First-principles data

| Crystal | Symmetry | System | Method | Remark | Result | experiment |
|---|---|---|---|---|---|---|
| ordered Ba$_{2}$Sb$_{0.75}$P$_{0.25}$ | #38 | - | r²SCAN | doubtful: the cell and its end members may not have kept one structure | mixing enthalpy with respect to I4/mmm Ba$_{2}$Sb and I4/mmm Ba$_{2}$P 14.65 meV per atom | - |
| Ag2PbBr4 | C2/m | - | GFN1-xTB (tight binding) | doubtful: it relaxed to a cell whose proportions differ from the given one's by over 8% | volume 30 Å³/atom | - |
| Al$_{6}$P$_{5}$As | #21 | - | GFN1-xTB (tight binding) | - | elastic-constant Debye temperature T$_{D}$ 453.5 K | - |
| ordered Sc$_{0.5}$Al$_{0.5}$N | #156 | uniaxial strain ∥ [11$\bar{2}$0]: -2.25% | r²SCAN | - | cell length a 3.316 Å; c lattice constant 5.238 Å; ρ$_{calc}$ 3.374 g/cm³; mean nearest-neighbour distance 1.933 Å; minimum distance from Sc to its nearest neighbors 2.020 Å; longest Sc bond length in the first coordination shell 2.160 Å | - |
| Cs2Au2ZnHgTe4 | C222 | - | rev-vdW-DF2 | doubtful | effective mass of electrons 0.27 m₀ | - |
| CsRbBi2F8 | C2 | - | SevenNet-l3i5+D3(BJ) (machine-learned potential) | - | G$_{Hill}$ 11.68 GPa; aggregate Young's modulus Y (VRH) 31.20 GPa; Poisson's ratio from the Hill-averaged bulk and shear moduli 0.335; aggregate compressional wave velocity V$_{P}$ 2.885 km/s; transverse sound velocity v$_{t}$ of the polycrystalline aggregate 1.437 km/s; elastic-constant Debye temperature T$_{D}$ 179.0 K | - |
| Fe$_{3}$Ru$_{3}$TiHf$_{2}$Si$_{3}$ | #44 | - | HSE | - | theoretical bandgap energy 1.6 eV | - |
| Pd3Al | Pm-3m | - | HSE | without LO-TO splitting | highest Γ-point phonon frequency 229 cm-1 | - |
| InCuSe2 | R-3m | - | PET-MAD-S 1.6 (machine-learned potential) | without LO-TO splitting | highest Γ-point phonon frequency 318 cm-1 | InCuSe2 (I-42d): highest zone-centre phonon = 212 cm⁻¹ (unpolarised far-infrared reflectivity) |
| In$_{2}$Mg$_{2}$S$_{3}$Te$_{2}$ | #164 | - | HSE06+D3 | - | volume 26 Å³/atom | - |
| MgB$_{2}$SiO$_{6}$ | #148 | - | GGA-PBEsol | - | volume 8 Å³/atom | - |
| Mg$_{2}$ScNbO$_{6}$ (magnesium scandium niobium oxide) | #225 | - | MACE-MPA-0 (machine-learned potential) | - | lowest zone-center optical phonon frequency (negative if imaginary) -283.9 cm-1 | - |
| Sn5Si7 | P3m1 | - | r²SCAN | without LO-TO splitting | highest Γ-point phonon frequency 456 cm-1 | - |
| SiTe | #36 | - | SCAN+rVV10 | - | volume 29 Å³/atom | - |
| Pb$_{2}$Ge$_{3}$C | #8 | constrained to the Sn$_{2}$Ge$_{3}$C lattice | DFT-LDA | - | density of states within about 0.2 eV of the Fermi energy 0.115 states/eV per atom | - |
| CaWO$_{4}$ (calcium tungsten oxide) | #88 | P = 12 GPa | r²SCAN | - | lowest zone-center optical phonon frequency (negative if imaginary) 80.27 cm-1 | - |